Calculated properties

r2SCAN+rVV10+SOC gives La2Ag2AlInGa4 in Pmm2 an average DOS within approximately ±0.2 eV of the Fermi level of 0.270 states/eV per atom.

HISS predicts that La3CuZrS7 in #173 (-2.4% (10-10) biaxial strain) has a calculated VBM–CBM gap of 3.15 eV.

HSE gives chalcopyrite AgGaTe2 (+1.5% (001) biaxial strain) a calculated direct gap Eg,dir of 1.152 eV, a harmonic average of the effective mass of holes over crystal directions of 0.211 m₀, an energy relative to the unstrained structure of 2.021 meV per atom and an avg. in-plane stress (+ = tension) of 0.708 GPa. When unstrained AgGaTe2 (chalcopyrite, I-42d) is measured, the band gap is 1.35 eV.

r2SCAN+D4 gives YbCl2 in #58 an atomic volume of 26.2 A^3/atom. Experimentally, YbCl2 (Pbca) has a volume of 25.61 Å³/atom (diffraction).

GGA-PBEsol predicts that CdAlSbSe in #160 has a Debye temperature from elastic wave velocities of 230.3 K.

AM05 gives MoSTe in #74 an average DOS within approximately ±0.2 eV of the Fermi level of 0.874 states/eV per atom.

HSEsol gives Mn4SiC2As in #187 (remark: not the ground state) an average DOS within approximately ±0.2 eV of the Fermi level of 0.372 states/eV per atom, a spin polarization around the Fermi energy of -3.19 % and a highest spin moment of any atom of 3.276 μ_B.

evGW0@r2SCAN predicts that LaInS2 in #166 (+1.5% (0001) biaxial strain) has a calculated VBM–CBM gap of 2.46 eV.

MN15 predicts that post-perovskite MgGeO3 in #63 (+1% (001) biaxial strain) has a calculated VBM–CBM gap of 6.91 eV. Experimentally, unstrained MgGeO3 (Pbca) has an optical gap of 5.68 eV (polycrystal, 295 K, diffuse reflectance).

r²SCAN predicts that Zr6GeBi2 in #189 (P-62m-type order, 42% pairs of dissimilar atoms) has a calculated VBM–CBM gap of 0.00 eV.

GGA-PBEsol gives Mg2MnN3 in #2 (-1% uniaxial deformation along [001]) a maximum first-shell N–neighbour separation r_max of 1.811 Å and a mean ε_trans of 0.823 %.

SevenNet-0 (machine-learned potential) predicts that MgZn5SiO8 in #71 (remark: without LO-TO splitting) has a highest phonon wavenumber at q = 0 (without LO–TO splitting) of 599 cm-1.